Compound; Symmetry; Case; Functional; Remark; Result; measured
D1a WNi₄; -; -2.4% uniaxial deformation along [110]; r2SCAN; -; calculated bandgap 0.00 eV; -
hexagonal Pt₂Si; -; -; PBEsol; -; average volume per atom 14.4 Å3/atom; Pt2Si (I4/mmm): volume = 15.49 Å³/atom (diffraction)
Cu₂B₂S₃Se; C2; -1% (001) biaxial strain; PBEsol; -; "lowest zone-centre optic mode frequency (negative when imaginary) 82.47 cm⁻¹; orientationally averaged electronic relative permittivity εr,∞ 9.092; polarization-averaged long-wavelength refractive index 3.015"; -
Ti₃GaB; Pm3̄m; -; HSE06; -; highest zone-center phonon frequency of the computed cell 747.9 cm⁻¹; -
K₂GeH₆; P3̄m1; -; HSE06; -; calculated bandgap 1.60 eV; -
η-Mn₃N₂; -; -; r2SCAN; -; "unit cell dimension a 2.962 Å; cell length c 12.05 Å; crystallographic density Dx 6.056 g/cm3; ⟨dNN⟩ 1.994 Å; minimum first-shell distance around N 1.932 Å; longest N–X distance (X = first-shell neighbor) 2.096 Å"; a = 2.977, c = 12.265 Å (powder, XRD Rietveld refinement)
Ba₃InO; Pm3̄m; -; PBEsol; -; lowest zone-centre optic mode frequency (negative when imaginary) 36.94 cm⁻¹; -
In₄AsBi₃; R3m; cell parameters taken from Ga₄AsBi₃; PBEsol; -; density of states within about 0.2 eV of the Fermi energy 0.079 states/eV per atom; -
Al₂CS; P4̄m2; under 1.5 GPa; GW (G0W0@r2SCAN); -; calculated Eg (direct) 2.475 eV; -
Rh₃Sb; I4/mmm; -; WC; -; calculated bandgap 0.00 eV; -
RbKAu₂SeS; Amm2; -; r2SCAN+D3(BJ)-ATM; -; "orientationally averaged electronic relative permittivity εr,∞ 4.349; polarization-averaged long-wavelength refractive index 2.085"; -
RhSn; P213; -; HSE06; -; formation energy -0.67 eV per atom; -
HfSn₂; Cmcm; -0.75% (001) biaxial strain; MACE-MPA-0 (machine-learned potential); without LO-TO splitting; highest optical phonon frequency at Γ 178 cm⁻¹; -
CuSnBi; F4̄3m; under 1.5 GPa; r2SCAN; -; "unit cell dimension a 6.580 Å; crystallographic density Dx 9.120 g/cm3; ⟨dNN⟩ 2.849 Å; minimum first-shell distance around Cu 2.849 Å; longest Cu–X distance (X = first-shell neighbor) 2.849 Å; dilatation ΔV/V -2.087 %"; -
SrLaAgSn; F-43m; -; r2SCAN-L; -; "density of states within about 0.2 eV of the Fermi energy 0.473 states/eV per atom; mean Fermi velocity ⟨vF⟩ 3.258 10⁵ m/s"; -
TiSn₃S₃Se₅; P3m1; -; rVV10; -; lowest zone-centre optic mode frequency (negative when imaginary) -43.29 cm⁻¹; -